Computed values

According to PET-MAD-S 1.6 (machine-learned potential), MgPbSeTe (P3m1, trigonal) has a volume of 37 Å³/atom. At the PBE level, CoGePt₃Si₃ (Pm, monoclinic) shows a volume of 15 Å³/atom. According to PBE, NiSiV (F4̄3m, cubic) has a volume of 14 Å³/atom. At the SevenNet-0 (machine-learned potential) level, Zr3Cu4Ga2 (P-62m) shows a volume of 16 Å³/atom. At the rigid-ion Morse (force field) level, MgZn3O4 (I-42m) shows a volume of 12 Å³/atom. At the PET-OMat-S+D3(BJ) (machine-learned potential) level, CrNaO₂ (C2/m, monoclinic) (at 4.5 GPa) shows a volume of 10 Å³/atom. According to EAM (force field), Co₂Ni₂Pt (R3m, rhombohedral) (+3.6% biaxial strain in the (11-20) plane) has a volume of 12 Å³/atom. At the LDA level, Al2AsSb (P3m1) shows a volume of 25 Å³/atom. At the PBEsol level, YAlTaNbO8 (P2) (-1% uniaxial strain along [010]) shows a volume of 11 Å³/atom. According to PET-OMat-S (machine-learned potential), W4Ag3 (Fmm2) has a volume of 17 Å³/atom. At the r2SCAN level, BaHfS₃ (P6₃/mmc, hexagonal) shows a volume of 25 Å³/atom. According to MACE-MPA-0 (machine-learned potential), Ni8GeSi7 (Pm) (-1% biaxial strain in the (100) plane) has a volume of 12 Å³/atom. When Mg2O4Si (Pnma) at ambient pressure is measured, the volume is 10.37 Å³/atom (295 K, diffraction). According to PBE+D3(BJ), Mg₂O₄Si (I4/mmm, tetragonal) (at 10 GPa) has a volume of 9 Å³/atom. According to PBE+D4, AsAuLi₂Te₄ (P4̄2m, tetragonal) (-0.8% biaxial strain in the (110) plane) has a volume of 29 Å³/atom. According to GFN1-xTB (tight binding), ordered Ge₀.₅Si₂.₅N₄ (R3̄m, rhombohedral) (-3% biaxial strain in the (0001) plane) has a volume of 9 Å³/atom. According to PBEsol, ZrTaTi2Si4 (Pmm2) (at 6 GPa) has a volume of 15 Å³/atom. At the PBE level, GeNiPdSi (P2₁/m, monoclinic) shows a volume of 14 Å³/atom. At the PBEsol level, Zn2Sc2AlGaO8 (Pm) shows a volume of 11 Å³/atom. According to Stillinger-Weber (force field), ordered Hg₀.₂Zn₀.₈S (R3m, rhombohedral) has a volume of 21 Å³/atom. According to LDA, FeTe₃Y (Pm3̄m, cubic) (remark: doubtful) has a volume of 25 Å³/atom. According to r2SCAN, HgZn3S3Te (Cm) has a volume of 23 Å³/atom. According to MACE-MPA-0 (machine-learned potential), Mn₂NNi₂ (Cmmm, orthorhombic) (at 3 GPa) has a volume of 11 Å³/atom. In the lab, O2Sn (P42/mnm) shows a volume of 11.91 Å³/atom (diffraction). At the rigid-ion Morse (force field) level, alpha-PbO2-type O₂Sn shows a volume of 12 Å³/atom. At the PET-OMAD-S (machine-learned potential) level, CdPbS₅Sn₂Zn (I4mm, tetragonal) shows a volume of 22 Å³/atom. At the r2SCAN level, Fe7Ge4 (P-6m2) (remark: doubtful) shows a volume of 13 Å³/atom. According to PBE, BeSe₂Zn (R3m, rhombohedral) has a volume of 20 Å³/atom. Experiment gives HfO2 (P21/c) a volume of 11.53 Å³/atom (diffraction). According to PBEsol, tetragonal HfO₂ has a volume of 11 Å³/atom. According to GFN1-xTB (tight binding), ordered In₀.₅Ga₀.₅N (P4̄m2, tetragonal) (+0.5% biaxial strain in the (001) plane) has a volume of 15 Å³/atom. In the lab, K2PbO3 (P63/mcm) shows a volume of 15.87 Å³/atom (diffraction). According to PBE, K2PbO3 (Cmc21) has a volume of 19 Å³/atom. At the MACE-MPA-0 (machine-learned potential) level, ordered Ta₀.₂Nb₀.₈P (C2/m, monoclinic) shows a volume of 16 Å³/atom. At the PET-OMAD-S (machine-learned potential) level, AsIn₃PSb (P3m1, trigonal) shows a volume of 29 Å³/atom. At the SevenNet-0 (machine-learned potential) level, Ni₃Pd (Pmmm, orthorhombic) shows a volume of 12 Å³/atom.